crystal & symmetry & case & functional & computed VBM–CBM gap [eV] & expt. \\
\hline
hexagonal SnInCu & P63mc, No. 186 & keeping the AuInSn lattice & LDA & 0.00 & - \\
La2NiAg & P4/mmm & - & HSE12s & 0.00 & - \\
MgAl2S4 & P-42m & - & LDA (VWN) & 2.74 & MgAl2S4 (Pnma): band gap = 4.14 eV (single crystal, 300 K, optical energy gap) \\
tetragonal GaGd3O & P-4m2, No. 115 & keeping the Gd3AlO lattice & HSE06 & 0.00 & - \\